First-principles data

## rock-salt GaN [Fm-3m]
DFT-PBEsol results
bulk modulus: 232 GPa
expt.: bulk modulus = 208 GPa (rock salt, high-pressure phase, bulk sample, high-pressure X-ray diffraction)

## Mo4Se7Te [Cm, no. 8]
PET-OMat-S+D3(BJ) (machine-learned potential) results
formation energy: -0.63 eV/atom

## In5AlP6 [Cm, no. 8]
DFT-PBEsol results
volume: 24.5 Å³/atom

## SiGe [Imm2]
Tersoff (force field) results
volume: 21.3 Å³/atom

## Ga2YN3 [Immm], on the lattice of Sc2YN3
DFT-PBE results
mean distance to the nearest neighbour: 2.213 Å
mean distance from the Ga site to its 6 nearest neighbours: 2.289 Å

## W4S3Se5 [P3m1], +0.75% uniaxial strain along [0001]
rev-vdW-DF2 results
volume: 19.7 Å³/atom

## MoSeTe [P-3m1, no. 164], under biaxial strain of -3.6% in the (0001) plane
optB88-vdW results
lowest optical phonon at the zone centre (negative if imaginary): 19.60 cm⁻¹

## Ag4GeSe2S2 [P-421m, no. 113]
SevenNet-0 (machine-learned potential) results
volume: 23.2 Å³/atom

## GeSn3O4 [Cm, no. 8]
DFT-PBE results
calculated band gap: 1.35 eV

## MoN [P63/mmc], -2% biaxial strain in the (0001) plane
DFT-PBEsol results
volume: 9.5 Å³/atom
expt.: unstrained MoN (P63mc): volume = 10.01 Å³/atom (diffraction)

## ZnCdTe2 [P3m1, no. 156], ε_[11-20] = -1.5%, uniaxial
optB88-vdW results
hole mass (harmonic mean over directions): 0.196 m_e

## LiPt7 [Fm-3m, no. 225]
DFT (LDA) results
Poisson's ratio (Hill average): 0.335
longitudinal speed of sound in a polycrystal: 4.513 km/s
transverse speed of sound in a polycrystal: 2.247 km/s
elastic Debye temperature: 309.4 K

## ReSTe [F-43m, no. 216]
PET-MAD-S 1.6 (machine-learned potential) results
volume: 21.3 Å³/atom
expt.: volume = 21.11 Å³/atom (296 K, diffraction)

## Ta2NbC3 [P-6m2, no. 187]
PET-OMAD-S (machine-learned potential) results
lowest optical phonon at the zone centre (negative if imaginary): 97.93 cm⁻¹

## GaLuO3 [Imm2, no. 44]
DFT-PBE results
mean electron effective mass: 0.30 m_e

## Sr2AlNbO6 [P4/mmm, no. 123]
MACE-MPA-0 (machine-learned potential) results
volume: 12.5 Å³/atom

## SiO2 [P6222, no. 180], -4.5% axial strain along [1-100] at fixed cross-section
HSE06@PBE results
calculated smallest direct gap: 7.669 eV
expt.: unstrained SiO2 (P42/mnm): optical gap = 8.75 eV (single crystal, 290 K, optical absorption threshold)

## ZrSiO4 [I41/amd], +0.5% biaxial strain in the (100) plane
DFT-PBEsol results
volume: 11.0 Å³/atom
expt.: unstrained ZrSiO4 (I41/amd): volume = 10.91 Å³/atom (diffraction)

## CoRuSi2 [P4mm, no. 99]
PET-OMat-S (machine-learned potential) results
formation energy: -0.43 eV/atom

## Hf3Nb3CN5 [P2/m, no. 10]
DFT-PBEsol results
density of states within about 0.4 eV of the Fermi level: 0.343 states/eV per atom

## Ti4TaC5 [I4/mmm, no. 139]
MACE-MPA-0 (machine-learned potential) results
volume: 10.4 Å³/atom

## CsVMo2O8 [P-3m1, no. 164]
PBEsol+U results
largest spin moment on one atom: 1.480 μB

## AuBiTe4 [P2/m, no. 10]
SevenNet-l3i5 (machine-learned potential) results
formation energy: -0.14 eV/atom

## YPtGa3 [I-4m2, no. 119]
LAK results
remark: doubtful: it includes the strain energy of another functional's geometry
formation energy: -0.74 eV/atom